## MgMnOSe (space group Pm), on the lattice of MgMnOS
PBE results
magnetization M: 0.00 μB/atom

## double perovskite Ba2CaOsO6, at 6 gigapascals
TPSS results
magnetization M: 0.20 μB/atom

## Cu2Co3Ni3 (space group R-3m, rhombohedral)
PBE results
magnetization M: 0.83 μB/atom

## CrWN2 (space group P-6m2, hexagonal), (0001) biaxial strain, ε = -0.5%
PBE results
magnetization M: 0.11 μB/atom

## MoF3 (space group R-3c, rhombohedral)
r²SCAN results
magnetization M: 0.00 μB/atom

## H12CuSnN2O6 (space group P-1), +3% biaxial strain in the (100) plane
rev-vdW-DF2 results
magnetization M: 0.05 μB/atom

## CoFe (space group Cmmm, orthorhombic)
PBEsol results
magnetization M: 2.19 μB/atom
experiment: Fe0.5Co0.5 (Pm-3m): saturation moment per atom = 2.42 μB (magnetization)

## Mn2CoNi (space group Pmmm, orthorhombic), at 12 gigapascals
PBEsol results
magnetization M: 0.00 μB/atom

## FeCo2Ni (space group Pmm2, orthorhombic), at the lattice parameters of FeCo2Pd
LDA (VWN) results
magnetization M: 1.63 μB/atom

## Ca2CoAg (space group P4/mmm, tetragonal), (001) biaxial strain, ε∥ = +2%, ε⊥ = 0
PBEsol results
magnetization M: 0.18 μB/atom

## α-Sr2CrO4 (space group I4/mmm)
SCAN results
magnetization M: 0.29 μB/atom

## Mg4MnO5 (space group R-3m, rhombohedral), uniaxial [0001] strain of -0.8%
PBEsol+U results
magnetization M: 0.50 μB/atom

## Pb2RuZrO6 (space group I4/m, tetragonal)
PBEsol results
magnetization M: 0.20 μB/atom

## CoNi2Cu3 (space group Pmmm, orthorhombic), uniaxial [010] strain of -3%
PBE results
magnetization M: 0.45 μB/atom

## TaRuCuCo (space group Pmmm, orthorhombic), at 7.5 gigapascals
PBE results
magnetization M: 0.16 μB/atom

## Ce3In (space group Pm-3m, cubic), (110) biaxial strain, ε∥ = +1.5%, ε⊥ = 0
PBEsol results
magnetization M: 0.61 μB/atom